{"formula": "γ-lithium aluminate(001) surface", "case": "11.0-Å-thick slab", "xc": "DFT (LDA)", "computed smallest direct gap [eV]": 3.829}
{"formula": "ferroelectric orthorhombic hafnium oxide(100) surface", "case": "10.4-Å-thick slab", "xc": "HSEsol", "remark": "doubtful: the cells may differ in a second way, such as a distortion that only some of them made, so their differences needn't come from the stated change", "computed smallest direct gap [eV]": 5.620, "experiment": "bulk HfO2 (monoclinic, P21/c): smallest direct gap = 5.61 eV (powder, 300 K, diffuse reflectance)"}
{"formula": "orthorhombic calcium plumbate(010) surface", "sg": "Pbam", "case": "14.9-Å-thick slab", "xc": "HSE06@PBE", "computed smallest direct gap [eV]": 2.873}
{"formula": "beta-NaFeO2-type magnesium silicon nitride(010) surface", "case": "9.7-Å-thick slab", "xc": "hybrid DFT (HSE06)", "computed smallest direct gap [eV]": 4.353, "experiment": "MgSiN2 (Pna21): smallest direct gap = 6.35 eV (film, optical transmittance)"}